## Ba2Ir3O9 (I23, #197)
r²SCAN+SOC results
electronic DOS in a window of about ±0.4 eV centered on the Fermi energy: 0.473 states/eV per atom

## Hf4CuZn3 (P4/mmm, #123), neutral Hf on the Zn site (Hf_{Zn}) (site 2 of 2), simulation box of 32 atoms
DFT-PBEsol results
electronic DOS in a window of about ±0.4 eV centered on the Fermi energy: 0.828 states/eV per atom

## La6AuGa (C2/m, #12), In replacing Ga (In_{Ga}), 1/4 substitution
MS1 results
remark: doubtful: the cells may differ in a second way, such as a distortion that only some of them made, so their differences needn't come from the stated change
electronic DOS in a window of about ±0.4 eV centered on the Fermi energy: 1.188 states/eV per atom

## hexagonal Mn3Ge (P63/mmc, #194)
DFT (LDA) results
electronic DOS in a window of about ±0.4 eV centered on the Fermi energy: 1.419 states/eV per atom
DOS spin polarization near EF: -8.77 %
highest spin moment of any atom: 2.402 Bohr magnetons
experimental value: ordered moment = 2.2 μB (hexagonal, breathing kagome, for Mn, 10 K, polarized neutron diffraction)